DFT results

Within DFT (r2SCAN), BaI2O6 in C2/c is found to have a volume of 18.7 Å^3/atom.
SrOs2O6 in P-31m was studied in SevenNet-l3i5 (machine-learned potential), where its volume equals 14.4 Å^3/atom.
Within vdW-DF2, Sn2PtSe6 in P-31m is found to have a volume of 28.5 Å^3/atom.
Within PET-OMat-S (machine-learned potential), KVF2Cl2 in P4/mmm is found to have a volume of 21.6 Å^3/atom.
Within DFT-PBEsol, BaRhIrSn2 in I-4m2 is found to have a volume of 23.3 Å^3/atom.
Within PET-OMat-S (machine-learned potential), MoO3 (molybdic anhydride) in P4/nmm is found to have a volume of 14.6 Å^3/atom. Measurements on MoO3 (Pnma) find a volume of 12.68 Å³/atom (293 K, diffraction).
Pd3Te3Se in Cm was studied in HISS, where its volume equals 22.2 Å^3/atom.
CdSn4Te5 in I4/m was studied in DFT-PBEsol, where its volume equals 30.2 Å^3/atom.
Sc3UCo6Ge2 in P3m1 was studied in SevenNet-0 (machine-learned potential), where its volume equals 14.4 Å^3/atom.
Within DFT (r2SCAN), GaAs (gallium monoarsenide) in Cmc21 is found to have a volume of 22.7 Å^3/atom. In experiments on GaAs (F-43m), the volume is 22.59 Å³/atom (diffraction).
Within r²SCAN+rVV10, Mg4AgCu in I422 is found to have a volume of 19.0 Å^3/atom.
Ba2TbSbO6 in Fm-3m was studied in DFT-PBEsol, where its volume equals 15.0 Å^3/atom. In the lab, it shows a volume of 15.09 Å³/atom (diffraction).
Ir4PtAl5 in P4/mmm was studied in PET-OMAD-S (machine-learned potential) (remark: doubtful: it relaxed to a cell whose proportions differ from the given one's by over 8%), where its volume equals 13.5 Å^3/atom.
Within PET-MAD-S 1.6 (machine-learned potential), ordered Hf2Ga0.5Al0.5N in Amm2 is found to have a volume of 15.6 Å^3/atom.
ordered Mg0.5Zn0.5Se in I-42d was studied in hybrid DFT (HSE06), where its volume equals 24.7 Å^3/atom.
Within TM, Zr2Si (dizirconium silicide) in P-62m is found to have a volume of 19.5 Å^3/atom. Measurements on Zr2Si (I4/mcm) find a volume of 19.39 Å³/atom (diffraction).